Calculated properties

Q: What does r2SCAN give for Ta₅NbMo₆ (space group Immm)?
A: The atomic volume is 16.6 A^3/atom.

Task: estimate the r2SCAN result for Ba₃ScBi₂O₉ (space group P3̄m1).
Answer: unit cell dimension a 6.011 Å and unit cell dimension c 7.378 Å

Task: estimate the AM05 result for Pd₅Ni (space group C2/m).
Answer: DOS within ~0.4 eV of E_F 1.610 states/eV per atom, degree of spin polarisation around E_F -36.65 % and largest atomic spin magnetic moment 0.962 μ_B

Q: What does SevenNet-l3i5 (machine-learned potential) give for BeCd₃S₂Te₂ (space group R3m)?
A: The lowest zone-center optical phonon frequency (negative if imaginary) is 25.18 cm⁻¹.

Task: estimate the HSE06 result for NbMo₃ (110) (space group Fm3̄m) (6.7 Å thick).
Answer: vacuum work function 4.71 eV

Q: What does optB88-vdW give for TiNbC₂ (110) (space group P4/mmm) (4.4 Å thick) (remark: doubtful)?
A: The vacuum work function is 3.89 eV.

Task: estimate the BEEF-vdW result for 6R-TaS2 (space group R3m).
Answer: DOS within ~0.4 eV of E_F 0.533 states/eV per atom

Task: estimate the optB88-vdW result for a neutral Au-on-Mg antisite in MgAuIn (space group P-62m) (27-atom cell).
Answer: DOS within ~0.4 eV of E_F 0.305 states/eV per atom

Task: estimate the PBEsol result for Co₂AgSn₄ (space group R3̄m).
Answer: lowest zone-center optical phonon frequency (negative if imaginary) 77.57 cm⁻¹

Q: What does r²SCAN+rVV10 give for a Ca-for-Sr substitution in Sr₂Pd₃ (space group C2/c) (sublattice concentration 1/12) (remark: doubtful: it includes the strain energy of another functional's geometry)?
A: The substitution energy is -0.03 eV.

Q: What does LDA give for a neutral Sb self-interstitial in Ga₃Al₃As₄Sb₂ (space group P3m1) (pure-element reservoirs, 48-atom supercell) (remark: doubtful: it includes the strain energy of another functional's geometry)?
A: The E_f is 3.23 eV.

Q: What does LDA give for AgSn₄ (space group Ccce)?
A: The DOS within ~0.4 eV of E_F is 0.442 states/eV per atom.

Task: estimate the r2SCAN result for a Ta-for-Nb substitution (site 2 of 3) in TiNb₇ (space group I4/mmm) (sublattice concentration 1/28).
Answer: DOS within ~0.4 eV of E_F 1.461 states/eV per atom

Q: What does PBEsol give for MnPt₃Sb₈ (0001) (space group R3̄) (7.4 Å thick) (remark: not the ground state)?
A: The vacuum work function is 4.53 eV.

Q: What does AM05 give for Ti₃Ni₂Si₄ (001) (space group C2/m) (13.6 Å thick)?
A: The vacuum work function is 3.58 eV.

Task: estimate the HSE06 result for Ga₃Al₂NP₄ (010) (space group Cm) (7.5 Å thick).
Answer: valence band maximum below the vacuum level 6.07 eV

Task: estimate the PBEsol result for La₄N₂O (space group R3̄m) (remark: without LO-TO splitting).
Answer: ω_max(Γ) 336 cm⁻¹

Task: estimate the PET-OMat-S (machine-learned potential) result for CaPd₂InGa (space group P4/nmm).
Answer: incompressibility 75 GPa

Q: What does BLYP give for the (001) surface of IrAsTe (space group P213) (6.2 Å film)?
A: The CBM depth below vacuum is 4.04 eV.

Q: What does rev-vdW-DF2 give for LaAs₂ (space group P2₁/c) (remark: doubtful: the gap is so narrow that the bands may be crossed or inverted)?
A: The theoretical minimum vertical band gap is 0.812 eV.

Q: What does PET-MAD-S 1.6 (machine-learned potential) give for RbLiH₂BrCl₃ (space group P1)?
A: The formation energy is -1.31 eV per atom.

Task: estimate the PBEsol result for TiRhAs (space group F4̄3m).
Answer: atomic volume 16.5 A^3/atom
As measured, TiRhAs (Pnma) has a volume of 14.88 Å³/atom (diffraction).

Q: What does LDA give for a Cu-for-Ge substitution in Cu3Au-type Mn₃Ge (sublattice concentration 1/8)?
A: The DOS within ~0.4 eV of E_F is 1.614 states/eV per atom, the degree of spin polarisation around E_F is 8.56 %, the M_tot per cell is 50.65 μ_B and the largest atomic spin magnetic moment is 2.095 μ_B.

Q: What does SOGGA give for a neutral Ta vacancy (site 1 of 2) in Ta₃Mo (space group Immm) (supercell of 36 atoms)?
A: The DOS within ~0.4 eV of E_F is 1.033 states/eV per atom.

Task: estimate the r²SCAN+D3(BJ) result for the (10-10) surface of CaCu2Al (space group R-3m) (12.1 Å film).
Answer: DOS within ~0.2 eV of E_F 0.453 states/eV per atom

Q: What does PBEsol give for B₅PAs₃Sb (112̄0) (space group R3m) (5.1 Å thick)?
A: The surface energy γ is 1.54 J/m2.

Q: What does MVS give for the (110) surface of Pd2InAl (space group P4/mmm) (13.0 Å film)?
A: The theoretical bandgap is 0.00 eV.

Task: estimate the HSE06 result for scheelite-type LiBiF₄ (101) (9.6 Å thick).
Answer: valence band maximum below the vacuum level 7.79 eV

Q: What does r2SCAN give for Nb substituting for Si in Fe5Si3 (space group P63/mcm) (1 in 12) (remark: doubtful: the cells may differ in a second way, such as a distortion that only some of them made, so their differences needn't come from the stated change)?
A: The unit cell dimension a is 6.768 Å, the unit cell dimension c is 4.687 Å, the ⟨d⟩ from the doped site to its 11 NNs is 2.576 Å and the relative variation of the volume per atom is 2.856 %.

Task: estimate the HSE06 result for a thin (001)-oriented layer of Sc₂TaNbGe₂ (roughly 15 Å in thickness, outermost Sc sites occupied by Zr).
Answer: vacuum work function 2.75 eV

Task: estimate the SevenNet-0 (machine-learned potential) result for ScRh2Pt (space group P4/mmm).
Answer: Hill-averaged shear modulus G_H 43.89 GPa, Young's modulus E in the Hill approximation 121.0 GPa, elastic constant C11 209.5 GPa, elastic constant C12 137.8 GPa, elastic constant C13 145.9 GPa and elastic constant C33 223.5 GPa

Task: estimate the LDA result for ZnSnBi₂ (110) (space group I4̄2d) (9.1 Å thick) (remark: doubtful: it includes the strain energy of another functional's geometry).
Answer: surface energy γ 0.50 J/m2